DFT results

Compound & Symmetry & Theory & Remark & V/N [A^3/atom] & measured \\
\hline
PbGeSi2C2Sn2 & C2 & SevenNet-0 (machine-learned potential) & - & 19.9 & - \\
Nb2VIr5 & Amm2 & PET-OMat-S (machine-learned potential) & - & 15.2 & - \\
scheelite-type CsTcO4 & I41/a & DFT-LDA & doubtful: it relaxed to a cell whose proportions differ from the given one's by over 8% & 18.7 & - \\
Ca1 Ga4 Pd2 Si2 Sr1 & #5 & PET-OMat-S (machine-learned potential) & - & 19.4 & - \\
Sc-Ag-Cu-Ga compound Sc4AgCu2Ga & #166 & r2SCAN meta-GGA & - & 18.2 & - \\
L12 PtCu3 & - & MEAM (force field) & - & 12.7 & - \\
Bi1 Sb1 Te3 & #11 & r²SCAN+D3(BJ) & - & 34.0 & - \\
Al6 As1 Sb5 & #189 & DFT (PBEsol) & - & 22.3 & - \\
antiperovskite Ca3SnO & Pm-3m & SevenNet-l3i5 (machine-learned potential) & - & 22.8 & volume 22.59 Å³/atom (diffraction) \\
Zr-Ir-In compound ZrIr2In & #139 & DFT (PBEsol) & - & 16.8 & - \\
Bi3 I1 O4 & #123 & r2SCAN meta-GGA & - & 19.3 & - \\
yttrium antimonide (Y2Sb) & #139 & r2SCAN meta-GGA & - & 28.0 & - \\